Simulation summary

## Cu2ZrSSeTe in C2/m, No. 12, (001)-oriented surface, 21.1 Å thick layer
r²SCAN+rVV10 results
calculated minimum direct band gap: 0.457 eV

## Bi2Se2Te in Immm, No. 71
HSE12s results
calculated minimum direct band gap: 0.837 eV
lab value: Bi2Se2Te (alloy, R-3m): band gap 0.25 eV (ARPES at 10-80 K)

## BaZrWN4 in P2_1/m, No. 11, (110)-oriented surface, 8.0 Å thick layer
HSE06 hybrid DFT results
remark: doubtful: the cells may differ in a second way, such as a distortion that only some of them made, so their differences needn't come from the stated change
calculated minimum direct band gap: 2.841 eV

## CaAuAs in P6_3mc, No. 186, (11-20)-oriented surface, 11.0 Å thick layer
DFT-LDA results
calculated minimum direct band gap: 0.465 eV

## Ca2Pb in Pnma, No. 62, (100)-oriented surface, 14.7 Å thick layer
HSE06 hybrid DFT results
calculated minimum direct band gap: 0.876 eV
lab value: bulk Ca2Pb (Pnma): band gap 0.46 eV (temperature dependence of resistivity)

## InBiSe2 in R3m, No. 160, (11-20)-oriented surface, 6.3 Å thick layer
HSEsol results
calculated minimum direct band gap: 1.206 eV

## SnSi4C2Ge3 in Imm2, No. 44, (100)-oriented surface, 3.5 Å thick layer
r2SCAN meta-GGA results
calculated minimum direct band gap: 1.515 eV

## SbSe2 in C2/m, No. 12, free-standing 2D crystal, layer count 2
HSE06+D3 results
calculated minimum direct band gap: 1.903 eV
directionally averaged hole effective mass (harmonic mean): 0.322 m_0

## Pb3Se2Te in P2/m, No. 10, (110)-oriented surface, 7.6 Å thick layer
HSE06 hybrid DFT results
calculated minimum direct band gap: 1.345 eV

## ScSe2 in P-1, No. 2, free-standing 2D crystal, 1-layer
HISS+SOC results
calculated minimum direct band gap: 3.324 eV
directionally averaged hole effective mass (harmonic mean): 1.199 m_0

## InGa3P2As2 in Cm, No. 8, (010)-oriented surface, 8.0 Å thick layer
r2SCAN meta-GGA results
calculated minimum direct band gap: 1.825 eV

## InGaAl3Sb5 in Imm2, No. 44, (010)-oriented surface, 4.4 Å thick layer
HSEsol results
calculated minimum direct band gap: 1.648 eV